When cristobalite-type boron phosphate (constrained to the BAsO4 lattice) is calculated with revPBE, the calculated lowest direct bandgap is 6.807 eV.
When germanium nitride in I-43d, No. 220 (-2.25% (110) biaxial strain, out-of-plane dimension fixed) is calculated with DFT (PBE), the calculated lowest direct bandgap is 2.050 eV.
When titanium dioxide in P3_221, No. 154 (uniaxial strain ∥ [1-100]: +0.8%) is calculated with DFT (PBEsol), the calculated lowest direct bandgap is 3.465 eV. When unstrained TiO2 (anatase, I41/amd) is measured, the smallest direct gap is 3.98 eV (experiment quoted from earlier work).
We ran PBE0 on HfGeO4 in I-4m2 (at 6 GPa) and found that its calculated lowest direct bandgap is 6.147 eV.
We ran PBE0@PBE on ordered Cd0.25Zn0.75S0.25Se0.75 in R3m, No. 160 (+2% strain along the [1-100] axis, no transverse cell relaxation) and found that its calculated lowest direct bandgap is 2.699 eV.
We ran optB88-vdW on ordered Hf0.5Zr0.5Se2 in P2_1/m, No. 11 (uniaxial strain ∥ [100]: -3%) and found that its calculated lowest direct bandgap is 0.814 eV.
When SrGa2TiO6 in R32 (on the lattice of SrAl2TiO6) is calculated with DFT (PBEsol), the calculated lowest direct bandgap is 2.178 eV.
We ran GFN1-xTB (tight binding) on PbSi5N8 in R-3m, No. 166 (constrained to the GeSi5N8 lattice) and found that its calculated lowest direct bandgap is 2.364 eV.
We ran GW (G0W0 from PBE) on ordered Sn0.5Si0.5S2 in P3m1, No. 156 and found that its calculated lowest direct bandgap is 2.217 eV.
We ran DFT (PBE) on Y3ScIn4Ga4N12 in P3m1, No. 156 and found that its calculated lowest direct bandgap is 1.413 eV.
When RbCuO in I4/mmm, No. 139 is calculated with LAK, the calculated lowest direct bandgap is 1.710 eV.
We ran PW91 on LaLuY2O6 in P3m1, No. 156 (-1.5% equibiaxial strain in (0001)) and found that its calculated lowest direct bandgap is 4.081 eV.
We ran DFT (PBEsol) on ordered LiTa0.5Nb0.5O3 in R3, No. 146 and found that its calculated lowest direct bandgap is 3.605 eV.
We ran HSE06@PBE on In3AlP2As2 in Cm and found that its calculated lowest direct bandgap is 1.352 eV.
When chalcopyrite MgSiP2 in I-42d is calculated with DFT (PBEsol), the calculated lowest direct bandgap is 1.148 eV. When MgSiP2 (I-42d) is measured, the band gap is 2.2 eV.
We ran HSE06@PBE on a sheet of WSeTe (+4.8% in-plane biaxial strain) and found that its calculated lowest direct bandgap is 1.240 eV.
We ran GW (G0W0 from LDA) on Cd2BeSe3 in P3m1, No. 156 and found that its calculated lowest direct bandgap is 1.599 eV.
We ran DFT (PBEsol) on SrPbZrTiO6 in P4mm (-1.5% uniaxial strain along [001]) and found that its calculated lowest direct bandgap is 2.216 eV.
When HfGeSi2O8 in P3m1, No. 156 (P = 4.5 GPa) is calculated with HSE06@PBE, the calculated lowest direct bandgap is 6.132 eV.
We ran r2SCAN meta-GGA on K3ClI2 in P-3m1, No. 164 (-2.4% equibiaxial strain in (11-20)) and found that its calculated lowest direct bandgap is 4.515 eV.
We ran DFT-LDA on monoclinic indium monoselenide in C2/m, No. 12 and found that its calculated lowest direct bandgap is 0.968 eV. Experimentally, InSe (layered) has a smallest direct gap of 1.42 eV (optical).
We ran SCAN on M'-type yttrium tantalate and found that its calculated lowest direct bandgap is 4.863 eV. In experiments on YTaO4 (C2/c), the band gap is 5.0 eV (transmittance).
We ran PBE0@PBE on Cs2TeI6 in Fm-3m (+1.2% shear strain between [110] and [001]) and found that its calculated lowest direct bandgap is 2.784 eV.
When Pb2ZrTiO6 in P4mm (-1% uniaxial strain along [110]) is calculated with SCAN, the calculated lowest direct bandgap is 2.548 eV.